DFT results

Formula & Symmetry & System & experiment & Theory & Remark & Result \\
\hline
VCuF6 & R-3 & - & - & r2SCAN meta-GGA & doubtful & hole eff. mass (directional harmonic avg.) 1.222 m_0 \\
Al3Ag3Ni & R3m & - & - & PET-OMat-S (machine-learned potential) & - & heat of formation -0.1 eV atom⁻¹ \\
NbAlCa2O6 & Fm-3m & - & - & DFT (PBEsol) & doubtful: two programs disagree under PBEsol & hole eff. mass (directional harmonic avg.) 1.124 m_0 \\
Mo2Ir2Si3Ge & P4mm & - & - & r2SCAN meta-GGA & - & heat of formation -0.1 eV atom⁻¹ \\
B19 AuTi & Pmma & +0.75% axial strain in the [010] direction & unstrained AuTi (Pm-3m): volume = 17.23 Å³/atom (diffraction) & EAM (force field) & - & atomic volume 18 Å³ per atom \\
PtFe3 & P4/mmm & - & - & WC & - & calculated energy band gap 0.0 eV \\
C18H8N4O2 & C2/m & at 1.5 GPa & - & SG4 & - & hole eff. mass (directional harmonic avg.) 1.741 m_0 \\
In3NaSb2Te2 & P-4m2 & - & - & DFT (PBEsol) & - & heat of formation -0.3 eV atom⁻¹ \\
Cu2Co2MoTa3 & P4mm & - & - & EAM (force field) & doubtful: it relaxed to a cell whose proportions differ from the given one's by over 8%; without LO-TO splitting & top zone-centre optical mode 234 cm⁻¹ \\
Pb4CdSeTe4 & Imm2 & - & - & DFT (PBEsol) & - & isotropic shear modulus μ (Hill approximation) 22.98 GPa; Hill Young's modulus E_H 57.74 GPa; ν_H 0.256; polycrystalline P-wave velocity 2.969 km/s; polycrystalline shear wave velocity 1.699 km/s \\
Bi2NiRuTi2 & I-42d & +1.6% biaxial (001) strain at constant perpendicular cell length & - & DFT (PBEsol) & - & calculated minimum direct band gap 0.566 eV \\
Al2Cu2AgRh3 & Pmmm & - & - & r2SCAN+rVV10 & - & DOS near E_F (about ±0.2 eV) 0.374 states/eV per atom \\
Sr5Bi2OSe & P4/mmm & - & - & DSH & - & calculated minimum direct band gap 1.511 eV \\
SnCl3F3Si & C2/m & - & - & SevenNet-l3i5+D3(BJ) (machine-learned potential) & - & atomic volume 24 Å³ per atom \\
Cd3ZnS3Te & P3m1 & - & - & DFT (PBEsol) & without LO-TO splitting & top zone-centre optical mode 316 cm⁻¹ \\
AgNiB2Br8 & P-3m1 & - & - & DFT (PBEsol) & doubtful: the average over energy may be far from the value at the Fermi level itself, and can even change the other way & DOS near E_F (about ±0.4 eV) 0.257 states/eV per atom \\